First-principles data

Formula	Space group	System	Functional	Remark	Result	experiment
cubic perovskite PbSnO3	Pm-3m	-	MS2	-	volume 13.4 Å³/atom	PbSnO3 (Fd-3m): volume 15.39 Å³/atom (diffraction)
orthorhombic ordered W$_{0.5}$Mo$_{0.5}$	#65	+3% biaxial strain in the (010) plane	EAM (force field)	-	volume 16.4 Å³/atom	-
orthorhombic-I HfO$_2$	#61	-	DFT-LDA	-	calculated band gap 3.80 eV	HfO2 (amorphous): band gap 5.7 eV (electron energy loss spectroscopy)
cubic perovskite cesium cadmium fluoride	Pm-3m	-	GW (G0W0@PBE)	-	calculated band gap 6.15 eV	-
ordered W$_{0.5}$Mo$_{0.5}$Te$_2$	-	sheet	MS2	-	electron affinity 3.86 eV	-
cubic AlCr$_4$CuS$_8$	#216	-	DFT (PBEsol)	-	net moment 0.85 μB/atom	-
half-Heusler AsLiZn	#216	-	vdW-DF-C09	-	bulk modulus 65 GPa	-
ClNa	-	-	MACE-MPA-0 (machine-learned potential)	-	volume 23.3 Å³/atom	volume 22.43 Å³/atom (diffraction)
tetragonal BiGe$_2$InP$_4$	#82	-	DFT (PBE)	-	density of states within about 0.2 eV of the Fermi level 0.404 states/eV per atom	-
tetragonal ordered Sn$_{0.5}$Ge$_{0.5}$N	#122	-	PET-OMat-S (machine-learned potential)	-	lowest optical phonon at the zone centre (negative if imaginary) -177.8 cm⁻¹	-
monoclinic O$_6$Si$_2$Sn	#5	-	rigid-ion Morse (force field)	doubtful: it relaxed to a cell whose proportions differ from the given one's by over 8%	volume 14.8 Å³/atom	-
trigonal Fe$_2$Ni	#164	-	WC	-	volume 11.1 Å³/atom	-